Calculated properties

We ran LAK on the (001) surface of CoSbS in P213 (5.8 Å film) (remark: doubtful: the gap is so narrow that the bands may be crossed or inverted) and found that its calculated band gap is 0.05 eV. Measurements on bulk CoSbS (phase not stated) find a band gap of 0.69 eV (from high-temperature resistivity, resistivity Arrhenius fit).

We ran rSCAN on cubic RbNa3 in Fm-3m and found that its calculated band gap is 0.00 eV.

We ran HSE on a (110) slab of indium(III) arsenide (InAs) (12.9 Å thick film) and found that its calculated band gap is 1.24 eV. As measured, bulk InAs (F-43m) has a band gap of 0.35 eV (298 K).

When Cd4S2SeTe in Cm is calculated with HSE06@PBE, the calculated band gap is 1.18 eV.

When the (10-10) surface of delafossite AgCrO2 in R-3m (5.2 Å film) is calculated with GGA-PBE (remark: not the ground state), the calculated band gap is 0.00 eV. In experiments on bulk AgCrO2 (R-3m), the band gap is 1.68 eV.

We ran PW91 on zinc-blende aluminium phosphide and found that its calculated band gap is 1.65 eV. In experiments on it, the band gap is 2.42 eV (298 K).

When a (001) slab of tetragonal WNbSi4 in I4_1/amd (8.0 Å thick film) is calculated with GGA-PBE, the calculated band gap is 0.00 eV.

When tetragonal RbNaMg2F6 in P4/mmm is calculated with GGA-PBEsol, the calculated band gap is 6.31 eV.

When 1T-TiSSe is calculated with rev-vdW-DF2, the calculated band gap is 0.00 eV.

We ran r2SCAN0 on a two-dimensional (2D) nanosheet of monoclinic zinc tungsten oxide (ZnWO4) in C2/c (2L) and found that its calculated band gap is 5.74 eV.

When B1 gallium(III) nitride is calculated with GGA-PBEsol, the calculated band gap is 0.52 eV. Measurements on GaN (2H, P63mc) find a band gap of 3.44 eV (direct).

When orthorhombic BeBrCl in Ima2 is calculated with r2SCAN+D3(BJ), the calculated band gap is 6.41 eV.

We ran DFT-LDA on a (110) slab of tetragonal HfTi2Fe in P4/mmm (6.3 Å thick film) (remark: doubtful) and found that its calculated band gap is 0.00 eV.

When SnGeSi2O8 in P1 is calculated with PBE0@PBE, the calculated band gap is 5.86 eV.

When cubic Zn3CdO4 in Pm-3m is calculated with GGA-PBEsol, the calculated band gap is 0.00 eV. Measurements on Zn3CdO4 (alloy, P63mc) find a band gap of 2.46 eV (film, near-band-edge luminescence).

We ran HSE on monoclinic Nb2W2S5Te3 in Cm and found that its calculated band gap is 0.00 eV.